First-principles data

Calculations on Nb₃AlC₂ (space group P6₃/mmc) with DFT-r2SCAN yield a calculated band gap of 0.00 eV.

Calculations on VGeAs (space group I4mm) with GW (G₀W₀@PBEsol) yield a density of states within about 0.2 eV of the Fermi level of 0.557 states/eV per atom and a mean Fermi velocity of 4.311 10⁵ m/s.

Calculations on NbMoGe₄ (space group C2/m) with HSE03 yield a density of states within about 0.2 eV of the Fermi level of 0.263 states/eV per atom.

Calculations on dizirconium silicide (Zr₂Si) (space group I4/mcm) (under biaxial strain of +0.8% in the (001) plane) with mBEEF yield a volume of 19.4 Å³ per atom. Experiment gives unstrained Zr2Si (I4/mcm) a volume of 19.29 Å³/atom (diffraction).

Calculations on MgCdHg₂Se₄ (space group I-42m) (-1.6% strain applied along the [100] axis) with PBE0 yield a volume of 28.4 Å³ per atom.

Calculations on palladium monogermanide (PdGe) (space group P2₁3) with DFT-r2SCAN (remark: without LO-TO splitting) yield a highest zone-center phonon frequency of 166 cm⁻¹.

Calculations on titanium dioxide-II (under biaxial strain of -1% in the (001) plane) with DFT-HSE06 yield a calculated band gap of 4.17 eV. Experimentally, TiO2 (Pbcn) has a band gap of 3.18 eV (powder, nanostructure, valence-loss EELS and UV-VIS diffuse reflectance).

With revTPSS, we obtain for t-hafnium oxide (under biaxial strain of -2.4% in the (100) plane) an energy relative to the unstrained cell of 13.88 meV/atom and a mean in-plane stress, positive in tension of -8.493 GPa.

Calculations on BaAg₂SiSTe₃ (space group Cm) with DFT (LDA) yield a formation energy of -0.59 eV per atom.

Calculations on LaRu₂Sb₂ (space group I4/mmm) with WC yield a density of states within about 0.2 eV of the Fermi level of 0.523 states/eV per atom.

Calculations on VMoGe4 (space group C2/m) with r2SCAN+SOC yield a density of states within about 0.2 eV of the Fermi level of 0.382 states/eV per atom.

With DFT-PBEsol, we obtain for Rb₂InBiI₆ (space group R-3) (-3.6% (11-20) biaxial strain, out-of-plane dimension fixed) a calculated smallest direct gap of 0.337 eV.